We ran DFT-LDA on Hg4SiGe3Se4 [Cm] (remark: doubtful: it includes the strain energy of another functional's geometry) and found that its formation energy from the elements is -0.1 eV/atom. We ran vdW-DF on RbNaZn2Sb2 [P-3m1] (remark: doubtful: it includes the strain energy of another functional's geometry) and found that its formation energy from the elements is -0.4 eV/atom. We ran r2SCAN+SOC on Hf2B3C [Imm2] and found that its formation energy from the elements is -0.7 eV/atom. When LaZnAl [P-6m2] is calculated with HSE06 hybrid DFT, the formation energy from the elements is -0.5 eV/atom. We ran PET-OMAD-S (machine-learned potential) on Mg2YAg [F-43m] and found that its formation energy from the elements is -0.2 eV/atom. When MoTe2 (P21/m) is measured, the formation enthalpy is -84 kJ/mol (powder, 298.15 K, quoted from O'Hare and Hope). When 1T-MoTe2 [P-3m1] is calculated with HSE06 hybrid DFT (remark: doubtful: it includes the strain energy of another functional's geometry), the formation energy from the elements is -0.1 eV/atom. When Sm6ZnCu2Al3 [Cmmm] is calculated with DFT (PBEsol), the formation energy from the elements is -0.2 eV/atom. We ran mBEEF on Ba4MgSe5 [R-3m] (remark: doubtful: it includes the strain energy of another functional's geometry) and found that its formation energy from the elements is -2.0 eV/atom.